* ZrS₂, 2D sheet: HSE06@PBE calculated energy gap 2.2 eV
* niningerite (MgS): GW (G0W0 from PBE) calculated energy gap 4.3 eV
* ordered Cs₀.₅Rb₀.₅Fe₂As₂ [No. 65], (100)-plane biaxial strain: -3.6%: PBE net magnetization 0.3 μB/atom
* Ni₃Zn₃Ge₂ [No. 6]: PET-OMat-S (machine-learned potential) Voigt–Reuss–Hill shear modulus 32.10 GPa, Young's modulus (Voigt–Reuss–Hill average) 88.44 GPa, ν_VRH 0.378, longitudinal acoustic velocity (polycrystalline average) 4.449 km s⁻¹, vt (polycrystal) 1.974 km s⁻¹, elastic Debye temperature θD 281.8 K
* YSc₃InN₅ [No. 160]: PBEsol a-axis length 3.254 Å, lattice parameter c 39.36 Å, ρ 5.640 g/cc, mean NN distance 2.273 Å, shortest In nearest-neighbour distance 2.303 Å, distance from In to its farthest first-shell neighbor 2.328 Å
* CsCdIBr₂ [No. 123]: PET-OMAD-S (machine-learned potential) incompressibility 27 GPa
* Ru₂NbCN₂ [No. 6], in the Ta₂NbCN₂ lattice: r2SCAN electronic density of states near the Fermi level (within about 0.2 eV) 0.700 states/eV per atom
* ordered MgSe₀.₇₅Te₀.₂₅ [No. 156]: SevenNet-0 (machine-learned potential) E_form -1.1 eV per atom
* GeSSe [No. 156], +2% strain applied along the [112̄0] axis: optB86b-vdW electronic density of states near the Fermi level (within about 0.2 eV) 0.214 states/eV per atom
* BeGeAs2 [R3m]: PET-MAD-S 1.6 (machine-learned potential) E_form -0.2 eV per atom
* purple plague (AuAl2) [Fm-3m], +1.6% uniaxial strain along [001]: PBE electronic density of states near the Fermi level (within about 0.2 eV) 0.308 states/eV per atom, mean Fermi speed 10.79 10⁵ m/s, elastic strain energy 0.802 meV/atom, uniaxial stress (tension positive) 0.936 GPa
* ordered Sn₀.₅Ge₀.₅ [No. 186]: GFN1-xTB (tight binding) (remark: without LO-TO splitting) top zone-centre optical mode 235 cm^-1
* TiWO₅ [No. 6], (001)-plane biaxial strain: +1%: PBEsol calculated energy gap 1.3 eV
* RuCuAl [F-43m], +1.5% biaxial strain in the (111) plane: PBE volume 15 A^3/atom
* In2Ga3N5 [R3m]: HSE06 calculated Eg (direct) 1.250 eV [observed: In2Ga3N5 (alloy, P63mc): band gap = 2.05 eV (film, optical transmission)]
* Sc2In2GaN5 [R3m], -0.75% biaxial strain in the (0001) plane: PET-OMat-S+D3(BJ) (machine-learned potential) volume 11 A^3/atom